Simulation summary

NiCo$_3$S$_4$ [#121] by r2SCAN+rVV10 -> formation energy from the elements -0.45 eV per atom
Mn$_2$FeOsO$_6$ [#146] by r2SCAN+U -> mean atomic volume 11.0 Å³/atom
Sr$_2$GeO$_4$ [#139] by r2SCAN meta-GGA -> formation energy from the elements -2.67 eV per atom
Ti7Mo2 [P-6m2] by a learned potential, on a structure that the potential relaxed and DFT didn't -> V$_{MLIP}$ (MLIP-relaxed geometry, not DFT-relaxed) 16.75 Å³/atom, E$_f$ (MLIP energy and geometry, not DFT-relaxed) 0.077 eV per atom, MLP-predicted formation energy with respect to competing phases for a structure relaxed by the MLP only, without DFT 114 meV/atom
CuAg$_{2}$SbO$_{4}$ [P2/c], non-spin-polarized by r2SCAN+rVV10 -> formation energy from the elements -0.84 eV per atom
Mo$_3$C$_2$H [#194] by r2SCAN meta-GGA -> incompressibility 325 GPa
CuFeO$_2$ [#38] by r2SCAN+U -> magnetization M 0.00 μB/atom; vs observed: CuFeO2 (delafossite, rhombohedral, R-3m): saturation moment per atom = 1.25 μB (powder, in a saturating field, 8 K, pulsed-field magnetization)
Th$_2$Se$_3$ [#62] by r2SCAN meta-GGA (remark: the magnetic order is undecided) -> magnetization M 0.05 μB/atom
ScGaHfO5 [P-1] by r2SCAN meta-GGA -> formation energy from the elements -3.22 eV per atom
InGeRuO$_6$ [#149] by r2SCAN meta-GGA -> mass per unit volume 6.42 g/cm3, E$_{compound}$ − E$_{competing}$ phases -10 meV/atom, cohesive energy of the solid 4.83 eV per atom
AgAu$_2$BiO [#2] by r2SCAN+rVV10 -> mass per unit volume 13.25 g/cm3, E$_{compound}$ − E$_{competing}$ phases 52 meV/atom, cohesive energy of the solid 3.67 eV per atom, N(E$_F$) 0.20 per eV per atom
Sc$_2$Mn$_3$Ni [#166] by r2SCAN meta-GGA -> formation energy from the elements -0.23 eV per atom
SrV$_2$O$_4$Se$_2$ [#4] by r2SCAN meta-GGA -> mean atomic volume 17.0 Å³/atom
PtIrBr$_7$ [#65] by r2SCAN+rVV10 (remark: the magnetic order is undecided) -> largest atom-resolved magnetic moment 0.39 μ_B, μ$_{0M}$ 0.03 T, magnitude of the spin polarization at the Fermi level 52 %
Ti11SnN11 [P4/mmm] by r2SCAN meta-GGA -> formation energy from the elements -1.80 eV per atom
Li$_2$CrNbV$_2$O$_8$ [#15] by r2SCAN+U (remark: the magnetic order is undecided) -> largest atom-resolved magnetic moment 2.41 μ_B, μ$_{0M}$ 0.08 T, min(E$_{non}$-FM) − E$_{FM}$ -22 meV per magnetic atom